Simulation summary

Task: estimate the G0W0 from r2SCAN result for LaLuTe$_{3}$ (space group Cmcm, #63) (start: r²SCAN).
Answer: lowest direct r2SCAN+G0W0 bandgap 1.43 eV and minimum direct gap minus fundamental gap from G0W0 on top of r2SCAN 0.36 eV

Q: What does r2SCAN+rVV10 give for LuOF (space group Pnma, #62)?
A: The D$_{calc}$ is 10.12 g/cm³, the E$_{compound}$ − E$_{competing}$ phases is 37 meV per atom and the E$_{coh}$ is 6.94 eV atom⁻¹.

Q: What does r2SCAN+rVV10 give for delafossite CuRhO$_{2}$ (space group R$\bar{3}$m, #166)?
A: The ΔH$_{f}$ is -0.82 eV atom⁻¹.

Q: What does r2SCAN+U give for Cd$_{3}$Mn$_{2}$O$_{5}$ (space group R$\bar{3}$m, #166)?
A: The D$_{calc}$ is 7.17 g/cm³, the E$_{compound}$ − E$_{competing}$ phases is 14 meV per atom and the density of states at the Fermi level is 0.02 per eV per atom.

Q: What does r2SCAN give for MnZnGe (space group P4/nmm) (remark: the magnetic order is undecided)?
A: The magnetic moment is 1.09 μ_B/atom.

Q: What does r2SCAN+U give for NaTi$_{2}$O$_{4}$ (space group Pmmn, #59)?
A: The theoretical electronic band gap is 0.46 eV.

Task: estimate the HSE06 result for HgAl$_{2}$S$_{4}$ (space group I$\bar{4}$, #82).
Answer: theoretical E$_{g}$^dir 3.23 eV

Q: What does r2SCAN give for TiF$_{4}$ (space group I4$_{1}$22, #98)?
A: The ΔH$_{f}$ is -3.51 eV atom⁻¹.
Measurements on TiF4 (Pnma) find a formation enthalpy of -1649 kJ/mol (298 K, fluorine bomb calorimetry).

Task: estimate the r2SCAN result for Ho$_{2}$S$_{3}$ (space group R$\bar{3}$, #148) (remark: 4f levels left out).
Answer: theoretical E$_{g}$^dir 3.02 eV
As measured, Ho2S3 (monoclinic, P21/m) has a band gap of 2.58 eV.

Q: What does HSE06 give for ZnBe$_{2}$N$_{2}$ (space group P$\bar{3}$m1, #164)?
A: The theoretical E$_{g}$^dir is 5.11 eV, the D$_{calc}$ is 4.85 g/cm³ and the E$_{compound}$ − E$_{competing}$ phases is 102 meV per atom.

Task: estimate the r2SCANh result for AgHS (space group P4$_{1}$, #76).
Answer: ΔH$_{f}$ -0.17 eV atom⁻¹

Q: What does r2SCAN give for Ti$_{3}$Fe$_{4}$Pd$_{2}$Ga$_{3}$ (space group P$\bar{3}$m1, #164)?
A: The magnetic moment is 0.00 μ_B/atom.

Q: What does r2SCAN give for Gd4Ag15In5 (space group Cm)?
A: The ΔH$_{f}$ is -0.22 eV atom⁻¹.

Task: estimate the r2SCAN result for Ba$_{3}$O(CO$_{4}$) (space group I4/mcm, #140).
Answer: theoretical E$_{g}$^dir 4.26 eV

Task: estimate the r2SCAN+U result for K$_{3}$MgNi$_{2}$F$_{9}$ (space group P4/mmm, #123).
Answer: V/N 12.8 Å³ per atom

Task: estimate the r2SCAN result for Mn$_{6}$Zn$_{2}$N (space group I4/mmm, #139).
Answer: theoretical electronic band gap 0.00 eV

Q: What does PBE give for SrZn$_{2}$P$_{2}$ (space group P$\bar{3}$m1, #164)?
A: The D$_{calc}$ is 4.47 g/cm³, the E$_{compound}$ − E$_{competing}$ phases is -88 meV per atom and the E$_{coh}$ is 2.87 eV atom⁻¹.

Task: estimate the r2SCAN result for Sr$_{4}$Mn$_{2}$Ga$_{2}$O$_{11}$ (space group Cmmm, #65).
Answer: D$_{calc}$ 5.69 g/cm³, E$_{compound}$ − E$_{competing}$ phases 100 meV per atom and E$_{coh}$ 5.18 eV atom⁻¹

Task: estimate the r2SCAN result for BaSc(BO3)(CO3) (space group R3c).
Answer: shear modulus μ 31 GPa and elastic modulus 82 GPa

Q: What does r2SCAN give for PrCuGa (space group Imm2, #44)?
A: The D$_{calc}$ is 7.31 g/cm³, the E$_{compound}$ − E$_{competing}$ phases is -1 meV per atom and the density of states at the Fermi level is 0.55 per eV per atom.

Q: What does r2SCANh give for Pb$_{2}$ZrTiO$_{6}$ (space group P4mm, #99)?
A: The theoretical electronic band gap is 3.52 eV.

Task: estimate the r2SCAN result for Ni$_{2}$HfO$_{4}$ (space group I4$_{1}$/a, #88).
Answer: ΔH$_{f}$ -2.17 eV atom⁻¹

Q: What does r2SCAN+rVV10 give for Cs$_{2}$AgHgCl$_{6}$ (space group I4/mmm, #139)?
A: The magnetic moment is 0.00 μ_B/atom.

Task: estimate the r2SCAN result for V5C2N3 (space group I4/mmm) (no spin).
Answer: ΔH$_{f}$ -0.92 eV atom⁻¹

Task: estimate the PBE result for Sc$_{4}$Pt$_{6}$Al$_{7}$ (space group Im$\bar{3}$m, #229).
Answer: V/N 17.1 Å³ per atom

Task: estimate the PBE result for C15 YFe2 (space group Fd-3m).
Answer: D$_{calc}$ 6.94 g/cm³, E$_{compound}$ − E$_{competing}$ phases -8 meV per atom, E$_{coh}$ 4.74 eV atom⁻¹ and density of states at the Fermi level 1.19 per eV per atom

Task: estimate the r2SCAN+rVV10 result for PaOClF2 (space group Pnma).
Answer: D$_{calc}$ 6.64 g/cm³ and E$_{coh}$ 6.13 eV atom⁻¹

Task: estimate the PBE result for CoTaTe$_{2}$ (space group P2$_{1}$/c, #14).
Answer: V/N 24.5 Å³ per atom
Experiment gives CoTaTe2 (P21/c) a volume of 22.21 Å³/atom (298 K, diffraction).

Q: What does r2SCAN+D4 give for Nb$_{2}$I$_{5}$Cl (space group Pmmn, #59) (no spin)?
A: The D$_{calc}$ is 5.06 g/cm³ and the density of states at the Fermi level is 1.109 per eV per atom.

Q: What does a fit to the RPA's screening (on r2SCAN's bands) give for chalcopyrite CuAlS$_{2}$?
A: The reciprocal screening length is 1.28 Å⁻¹.

Q: What does r2SCAN give for HfVO$_{3}$(AsO$_{4}$) (space group R3, #146)?
A: The theoretical E$_{g}$^dir is 3.92 eV.

Task: estimate the r2SCAN result for Zr$_{3}$Cu$_{2}$Zn$_{4}$ (space group I4$_{1}$/amd, #141).
Answer: magnetic moment 0.39 μ_B/atom